Compound; Space group; System; experimental value; Method; Remark; Highest-frequency Γ mode without LO–TO splitting [cm⁻¹]
germanium oxide (GeO2); C2221; -; GeO2 (rutile, P42/mnm): highest zone-centre phonon 870 cm⁻¹ (B2g Raman); GGA-PBE; without LO-TO splitting; 1000
ordered CdS0.5Se0.5; R3m; -1% isotropic strain within the (0001) plane; -; GGA-PBEsol; without LO-TO splitting; 267
KNbH3; Pm-3m; +2% isotropic strain within the (111) plane; -; GGA-PBE; without LO-TO splitting; 1222
ordered Sn0.5Si0.5C; P63mc; uniaxially strained by -0.5% along [0001]; -; GGA-PBE; without LO-TO splitting; 863
Mg2Pt3O8; P63mc; -; -; PET-OMAD-S (machine-learned potential); without LO-TO splitting; 651
3R-molybdenum(IV) selenide; -; -3% isotropic strain within the (0001) plane; MoSe2 (monolayer, P63/mmc): highest zone-centre phonon 355.1 cm⁻¹ (monolayer, 4 K, near-resonant Raman); PET-MAD-S 1.6+D3(BJ) (machine-learned potential); without LO-TO splitting; 365
SbPbPO6; P312; -; -; MACE-MPA-0 (machine-learned potential); without LO-TO splitting; 707
gray tin (elemental tin); -; -; Sn (alpha-Sn, diamond structure, Fd-3m): highest zone-centre phonon 197 cm⁻¹ (film, Raman spectroscopy); DFT-LDA; without LO-TO splitting; 196